First-principles data

* PbInNa2 [F-43m, No. 216]: GGA-PBEsol density of electronic states g(E) within roughly 0.2 eV on either side of the Fermi level 0.620 states/eV per atom, avg. Fermi velocity v_F 6.501 10⁵ m/s, second-order elastic constant C11 25.09 GPa, second-order elastic constant C12 27.52 GPa, second-order elastic constant C44 9.13 GPa
* tetragonal AgO, (100) plane strained biaxially by +3%: GGA-PBEsol atomic volume 13 Å^3/atom; vs experimental value: unstrained AgO (I41/a): volume 13.31 Å³/atom (diffraction)